Simulation summary

According to DFT-PBEsol, La$_2$PdZnAs$_2$O$_2$ in P-4m2, tetragonal (+2.4% equibiaxial strain in (110)) has a frequency of the lowest Γ-point optical mode (negative values denote imaginary frequencies) of 46.28 cm^-1.
At the M06 level, spinel silicon nitride ([001] axis strained uniaxially by +1.6%) shows a calculated lowest direct band-gap energy E$_{dir}$ of 5.610 eV. As measured, unstrained Si3N4 (γ, spinel, Fd-3m) has a band gap of 5.05 eV.
At the r2SCAN-L level, Rh$_5$Ni in P4/mmm, tetragonal ([001] axis strained uniaxially by +2%) shows an electronic DOS in a window of about ±0.2 eV centered on the Fermi energy of 1.554 states/eV per atom, a strain energy E$_s$ of 3.642 meV/atom and a uniaxial stress (+ tensile, − compressive) of 4.534 GPa.
According to DFT-PBEsol, MgBe$_3$Se$_4$ in P6$_3$mc, hexagonal has an isotropic aggregate V$_S$ of 2.910 km s⁻¹ and a Debye temperature from elastic constants of 361.8 K.
According to PET-OMat-S (machine-learned potential), Pd$_2$CuAl$_3$ in P4/mmm, tetragonal has an elastic stiffness coefficient c$_{44}$ of 77.95 GPa and a Hill-averaged Poisson ratio of 0.349.
At the DFT (r2SCAN) level, infinite-layer CaFeO$_2$ in P4/mmm, tetragonal shows a volume per atom of 11.8 Å³/atom. When it is measured, the volume is 12.69 Å³/atom (diffraction).
According to DFT (LDA), Y$_2$C$_3$N$_6$ in C2/m, monoclinic (-3% equibiaxial strain in (001)) has a calculated lowest direct band-gap energy E$_{dir}$ of 2.412 eV.
According to HISS, IrGaGe in F-43m has an electronic DOS in a window of about ±0.2 eV centered on the Fermi energy of 0.437 states/eV per atom and a ⟨v$_F$⟩ of 9.396 10⁵ m/s.
According to PET-OMAD-S (machine-learned potential), half-Heusler LiCaP has a polycrystalline longitudinal sound velocity of 5.787 km s⁻¹, an isotropic aggregate V$_S$ of 2.796 km s⁻¹ and a Debye temperature from elastic constants of 333.1 K.
At the DFT-PBEsol level, KSb3Zn4 in P4/mmm, tetragonal shows a formation energy of -0.11 eV atom⁻¹.
According to DFT-PBEsol, Ta$_6$O in C2/m, monoclinic has an electronic DOS in a window of about ±0.2 eV centered on the Fermi energy of 0.520 states/eV per atom.
According to DFT (r2SCAN), BaSrCdBr6 in Imm2 has a hole effective mass (harmonic mean over directions) of 1.126 m_e.